First-principles data

Co3ZnH in P4/mmm | GGA-PBEsol | maximum local magnetic moment 1.32 μB | magnetization 0.00 T | Fermi-level spin polarization magnitude 0.0 % | energetic preference for ferromagnetism over the lowest-lying alternative ordering -4 meV per magnetic atom
Sr2Fe(CN)2 in I4/mmm | r²SCAN | total magnetic moment per atom 0.3 μB/atom
Lu6MnAs2 in P-62m | r²SCAN | formation energy per atom -0.7 eV/atom
MnVO4 in P-1 | GGA-PBE | formation energy per atom -2.0 eV/atom
Sr2InWO6 in P21/c | r²SCAN+U | V/N 13 Å^3/atom
B2O3 in Cc | r²SCAN, Reuss's bound at 300 K | BR (300 K, r2SCAN) 10 GPa; vs observed: B2O3 (Cmc21): bulk modulus 169 GPa (powder, synchrotron X-ray diffraction in a diamond anvil cell)
barium metatantalate (BaTa2O6) in P6_3/mcm | r²SCAN | calculated energy gap 4.8 eV; vs observed: BaTa2O6 (orthorhombic): band gap 4.1 eV
Ca4Fe2Ti2O11 in Cc | r²SCAN | maximum local magnetic moment 3.73 μB | magnetization 0.00 T | energetic preference for ferromagnetism over the lowest-lying alternative ordering -249 meV per magnetic atom
KCu3Te3 in Cmcm | r²SCAN+rVV10 | calculated energy gap 0.0 eV
YOs3Si2 in P6/mmm | r²SCAN | volumetric mass density 12.25 g/cm3 | signed distance to the hull of all other phases (positive above) 185 meV atom⁻¹ | cohesive energy per atom 6.77 eV/atom | density of states at the Fermi level 0.71 per eV per atom
NaTCM (NaC4N3) in P6_3/mmc, spin-unpolarized | r²SCAN | volumetric mass density 2.42 g/cm3 | cohesive energy per atom 5.72 eV/atom
Rb2LuCl5 in C2/m | GGA-PBE | V/N 33 Å^3/atom